Formula, Symmetry, Case, experiment, Method, Calculated band gap Eg [eV]
SnSi3O8, #71, "biaxial ε∥ = -3%, (010) plane", -, r2SCAN+D3(BJ)-ATM, 5.37
Pb2NiWO6 (lead nickel tungsten oxide), #225, +2% strain applied along the [001] axis, -, r²SCAN, 2.32
BC2N, #17, "(010) biaxial strain, ε∥ = -2.4%, ε⊥ = 0", "unstrained BC2N (phase not stated): band gap = 2.1 eV (indirect, high-resolution EELS)", PBE0, 4.15
scheelite-type CaMoO4, #88, -, "band gap = 3.87 eV (powder, optical band gap)", GW (G0W0@PBE), 5.36